Calculated properties

| formula | symmetry | system | theory | result | lab value |
|---|---|---|---|---|---|
| tetragonal Co2 Nb1 Si2 Ta1 | P-4m2, no. 115 | -0.75% biaxial strain in the (001) plane | r2SCAN | lowest zone-center optical phonon frequency (negative if imaginary) 149.6 cm⁻¹; mean clamped-ion dielectric constant 19.09; long-wavelength refractive index n_∞ averaged over polarisation directions 4.369 | - |
| rhombohedral Al2 Ga5 In1 Sb8 | R3m, no. 160 | - | HSE06 | computed band gap 0.55 eV | - |
| chalcopyrite silver gallium selenide | I-42d, no. 122 | - | MACE-MPA-0 (machine-learned potential) | volume per atom 25.8 Å³ per atom | volume 24.42 Å³/atom (diffraction) |
| cubic Pd1 Ru1 Si1 | F-43m, no. 216 | - | r2SCAN | formation enthalpy -0.45 eV atom⁻¹ | - |
| L12 Ni3Mn | Pm-3m | - | LAK | D(E) averaged from about 0.2 eV below to about 0.2 eV above E_F 0.443 states/eV per atom; spin polarization ratio near the Fermi energy -42.95 %; largest atomic spin magnetic moment 3.708 μ_B | ordered moment 3.18 μB (for Mn, ordered alloy, average Mn moment) |
| monoclinic H₂CdO₂ | - | +2% biaxial strain in the (001) plane | BEEF-vdW | strain energy 1.043 meV atom⁻¹; average in-plane stress (tensile positive) 0.995 GPa | - |
| hexagonal As1 B1 Ca3 O3 | P6₃/mmc, no. 194 | - | PBEsol | hole conductivity effective mass (directional harmonic mean) 0.710 m_0; Voigt–Reuss–Hill shear modulus 45.94 GPa; isotropic Young's modulus in the Voigt–Reuss–Hill (VRH) scheme 112.5 GPa; single-crystal elastic constant C11 161.1 GPa; single-crystal elastic constant C12 43.11 GPa | - |
| monoclinic Cu2 Pd1 | C2/m, no. 12 | at 4 GPa | r2SCAN+D3(BJ) | computed band gap 0.00 eV | - |